* Mn₃Co₂PtNi₂ (Fmm2): r2SCAN meta-GGA (remark: doubtful: it relaxed to a cell whose proportions differ from the given one's by over 8%) atomic volume 12.6 Å3/atom
* V₂WN₃ (P3), (0001) biaxial strain, ε∥ = +2%, ε⊥ = 0: DFT (PBEsol) electronic density of states near the Fermi level (within about 0.4 eV) 0.652 states/eV per atom, strain energy per atom 17.31 meV/atom, mean in-plane normal stress in the tension-positive convention 13.96 GPa
* Pb₃V₂O₇ (I4/mmm): DFT (PBEsol) (remark: doubtful) atomic volume 12.5 Å3/atom
* ScCuOS (R-3m): DFT (PBEsol) atomic volume 13.3 Å3/atom
* Ti₂Co₅NiAl₄ (I4/mmm), [001] axis strained by +1.5%, remaining dimensions unchanged: r2SCAN meta-GGA electronic density of states near the Fermi level (within about 0.4 eV) 0.694 states/eV per atom, strain energy per atom 2.459 meV/atom, σ (uniaxial, tension positive) 3.741 GPa
* ordered Sn₀.₄Ge₀.₆Se (Immm), -3% isotropic strain within the (001) plane: vdW-DF2 atomic volume 26.9 Å3/atom
* ordered In₀.₂₅Al₀.₇₅P₀.₂₅As₀.₇₅ (Pmm2): DFT (PBEsol) formation energy from the elements -0.39 eV per atom
* TiS3 (Cmcm): DFT-LDA atomic volume 17.4 Å3/atom; vs measured: TiS3 (P21/m): volume = 18.12 Å³/atom (293 K, diffraction)